Task: estimate the r2SCAN+rVV10 result for RbUI₆ [R3̄, No. 148].
Answer: largest atomic magnetic moment 1.44 μ_B, saturation magnetization 0.00 T and FM stabilisation energy against the most favourable competing order -3 meV per magnetic atom

Q: What does HSE06 hybrid DFT give for Ca₃Cu₁₂Sn₁₆VO₄₈ [Fmm2, No. 42] (remark: the magnetic order is undecided)?
A: The largest atomic magnetic moment is 2.24 μ_B, the saturation magnetization is 0.12 T and the FM stabilisation energy against the most favourable competing order is -3 meV per magnetic atom.

Q: What does r2SCAN+U give for Fe₄Ga₂O₉ [Cc, No. 9]?
A: The largest atomic magnetic moment is 3.93 μ_B, the saturation magnetization is 0.00 T and the FM stabilisation energy against the most favourable competing order is -162 meV per magnetic atom.

Task: estimate the r2SCAN meta-GGA result for Be₃₅RhO₃₆ [P3m1, No. 156].
Answer: largest atomic magnetic moment 1.67 μ_B, saturation magnetization 0.00 T and FM stabilisation energy against the most favourable competing order -2 meV per magnetic atom

Q: What does r2SCAN+U give for Mn2GaTaO6 [R3]?
A: The largest atomic magnetic moment is 4.18 μ_B, the saturation magnetization is 0.00 T and the FM stabilisation energy against the most favourable competing order is -17 meV per magnetic atom.

Task: estimate the r2SCAN meta-GGA result for ZrFe₄Al [F4̄3m, No. 216].
Answer: largest atomic magnetic moment 2.30 μ_B, saturation magnetization 1.07 T, abs(P(EF)) 22 % and FM stabilisation energy against the most favourable competing order 72 meV per magnetic atom

Task: estimate the r2SCAN+rVV10 result for Cr3TeI7 [P3m1].
Answer: largest atomic magnetic moment 3.13 μ_B, saturation magnetization 0.29 T and FM stabilisation energy against the most favourable competing order 3 meV per magnetic atom

Q: What does r2SCAN+U give for wurtzite MnO [P63mc]?
A: The largest atomic magnetic moment is 4.01 μ_B, the saturation magnetization is 0.00 T and the FM stabilisation energy against the most favourable competing order is -139 meV per magnetic atom.
When MnO (Fm-3m) is measured, the ordered moment is 5 μB (for Mn, neutron diffraction).

Q: What does r2SCAN meta-GGA give for MnCo₂Al₄ [I4/mmm, No. 139]?
A: The largest atomic magnetic moment is 3.00 μ_B, the saturation magnetization is 0.17 T, the abs(P(EF)) is 35 % and the FM stabilisation energy against the most favourable competing order is 10 meV per magnetic atom.

Task: estimate the r2SCAN meta-GGA result for CdNiAlO4 [C2/c] (remark: the magnetic order is undecided).
Answer: largest atomic magnetic moment 0.87 μ_B, saturation magnetization 0.00 T and FM stabilisation energy against the most favourable competing order -1 meV per magnetic atom

Q: What does r2SCAN+U give for Ba₂CoMoO₆ [Fm3̄m, No. 225]?
A: The largest atomic magnetic moment is 2.64 μ_B, the saturation magnetization is 0.00 T and the FM stabilisation energy against the most favourable competing order is -9 meV per magnetic atom.
Measurements on it find an ordered moment of 2 μB (for Co, 4 K, neutron diffraction).

Task: estimate the HSE06 hybrid DFT result for PdIn₂₆N₂₇ [F4̄3m, No. 216] (remark: the magnetic order is undecided).
Answer: largest atomic magnetic moment 1.22 μ_B and saturation magnetization 0.04 T

Task: estimate the r2SCAN meta-GGA result for Ca₁₆MnSi₇O₃₂ [P1, No. 1] (remark: the magnetic order is undecided).
Answer: largest atomic magnetic moment 2.17 μ_B, saturation magnetization 0.05 T and FM stabilisation energy against the most favourable competing order 0.0 meV per magnetic atom

Q: What does r2SCAN+U give for CoV3O8 [Iba2] (remark: the magnetic order is undecided)?
A: The largest atomic magnetic moment is 2.56 μ_B, the saturation magnetization is 0.00 T and the FM stabilisation energy against the most favourable competing order is 0.0 meV per magnetic atom.
Experimentally, CoV3O8 (alpha, orthorhombic Ibam) has an ordered moment of 3.53 μB (for Co, 5 K, single crystal neutron diffraction).

Q: What does r2SCAN meta-GGA give for WFe₂ Laves phase?
A: The largest atomic magnetic moment is 2.66 μ_B, the saturation magnetization is 1.56 T, the abs(P(EF)) is 10 % and the FM stabilisation energy against the most favourable competing order is 43 meV per magnetic atom.

Task: estimate the r2SCAN meta-GGA result for VSi₁₅N₃₂ [R3̄, No. 148] (remark: the magnetic order is undecided).
Answer: largest atomic magnetic moment 0.82 μ_B, saturation magnetization 0.03 T and FM stabilisation energy against the most favourable competing order 0.0 meV per magnetic atom

Task: estimate the r2SCAN meta-GGA result for TiTa₂₄W₇ [Fmmm, No. 69] (remark: the magnetic order is undecided).
Answer: largest atomic magnetic moment 0.36 μ_B, saturation magnetization 0.00 T, abs(P(EF)) 0.00 % and FM stabilisation energy against the most favourable competing order -2 meV per magnetic atom

Q: What does r2SCAN+U give for CaMn₂₃F₄₈ [P1, No. 1]?
A: The largest atomic magnetic moment is 4.25 μ_B, the saturation magnetization is 0.06 T and the FM stabilisation energy against the most favourable competing order is -17 meV per magnetic atom.

Task: estimate the r2SCAN meta-GGA result for Y3Fe5O12 [Ia-3d].
Answer: largest atomic magnetic moment 3.83 μ_B, saturation magnetization 0.25 T and FM stabilisation energy against the most favourable competing order -280 meV per magnetic atom
As measured, Y3Fe5O12 (Ia-3d) has an ordered moment of 3.75 μB (garnet, for Fe, octahedral (a) site, polarized neutron diffraction) and a saturation magnetisation of 0.174 T (298 K).

Q: What does HSEsol give for Rb₁₆K₇Rh₈SnCl₄₈ [Cm, No. 8] (remark: the magnetic order is undecided)?
A: The largest atomic magnetic moment is 0.67 μ_B and the saturation magnetization is 0.00 T.

Q: What does r2SCAN+rVV10 give for Ca₈Ga₂Al [C2/m, No. 12] (remark: the magnetic order is undecided)?
A: The largest atomic magnetic moment is 0.10 μ_B, the saturation magnetization is 0.03 T and the abs(P(EF)) is 53 %.

Task: estimate the r2SCAN meta-GGA result for Zr35Ti36FeAl36 [R-3m] (remark: the magnetic order is undecided).
Answer: largest atomic magnetic moment 3.03 μ_B, saturation magnetization 0.01 T and abs(P(EF)) 0.00 %

Q: What does r2SCAN meta-GGA give for ErFeRu [Imma] (remark: 4f moments left out)?
A: The largest atomic magnetic moment is 2.80 μ_B, the saturation magnetization is 0.63 T, the abs(P(EF)) is 5 % and the FM stabilisation energy against the most favourable competing order is 16 meV per magnetic atom.

Q: What does HSE06 hybrid DFT give for Na₄CuO₃ [Cc, No. 9] (remark: the magnetic order is undecided)?
A: The largest atomic magnetic moment is 0.66 μ_B, the saturation magnetization is 0.10 T and the FM stabilisation energy against the most favourable competing order is 0.0 meV per magnetic atom.